DFT results

## Au6 Bi1 Ni1 in P4/mmm
PET-OMat-S (machine-learned potential) results
volume: 19 Å³/atom

## dizirconium silicide in I4/mcm, +1.5% strain applied along the [001] axis
rMS-RPBEl results
volume: 20 Å³/atom
experimental value: unstrained Zr2Si (I4/mcm): volume 19.29 Å³/atom (diffraction)

## Nb1 Pd2 Si4 Zr1 in Pm
DFT (PBEsol) results
volume: 15 Å³/atom

## Ca4 O10 Zr3 in I4/mmm, under 2 GPa
HSE06 hybrid DFT results
volume: 14 Å³/atom